First-principles data

| Compound | Space group | System | Functional | Remark | Highest Γ-point phonon frequency [cm⁻¹] | observed |
|---|---|---|---|---|---|---|
| NaAgGa2Te4 | I-4 | -0.75% biaxial strain in the (001) plane | r2SCAN meta-GGA | without LO-TO splitting | 205 | - |
| SrAuSb | P-6m2 | - | DFT (PBEsol) | without LO-TO splitting | 158 | - |
| Cd5SnS4Te2 | P3m1 | - | PET-OMat-S (machine-learned potential) | without LO-TO splitting | 266 | - |
| nickel monosilicide | P4/nmm | - | DFT (PBEsol) | without LO-TO splitting | 416 | NiSi (Pnma): highest zone-centre phonon 398 cm⁻¹ (film, Raman scattering at room temperature) |
| Sc3Ni2Zn | P4/mmm | - | MACE-MPA-0 (machine-learned potential) | without LO-TO splitting | 205 | - |
| AlRu2B2 | P4/mbm | - | DFT (PBEsol) | without LO-TO splitting | 615 | - |
| GaAlNAs | R3m | - | DFT (PBEsol) | without LO-TO splitting | 658 | - |
| zirconium diphosphide | P6/mmm | - | HSE06 hybrid DFT | without LO-TO splitting | 279 | - |
| HfZrTiSe6 | P312 | external pressure of 1.5 GPa | rVV10 | without LO-TO splitting | 248 | - |
| Pb3CdSnS5 | R3m | - | DFT (PBEsol) | without LO-TO splitting | 241 | - |
| ordered Cd0.4Zn0.6Te | I-4m2 | same cell size and shape as Mg2Zn3Te5 | DFT (PBEsol) | without LO-TO splitting | 193 | - |
| geikielite (magnesium titanate) | - | ε_[0001] = -4.5%, uniaxial | DFT (PBEsol) | without LO-TO splitting | 709 | unstrained MgTiO3 (R-3): highest zone-centre phonon 714 cm⁻¹ (powder, 293 K, Raman spectroscopy) |
| Li2SnI4 | C2/m | - | DFT (PBEsol) | without LO-TO splitting | 301 | - |
| La2ZrInO | P4/mmm | - | MACE-MPA-0 (machine-learned potential) | without LO-TO splitting | 281 | - |
| 10H-silicon carbide | P3m1 | external pressure of 4 GPa | DFT (PBEsol) | without LO-TO splitting | 960 | SiC (3-layer polytype, F-43m) at ambient pressure: highest zone-centre phonon 795 cm⁻¹ (Raman) |
| ScSbO4 | Cmmm | - | r2SCAN meta-GGA | without LO-TO splitting | 779 | - |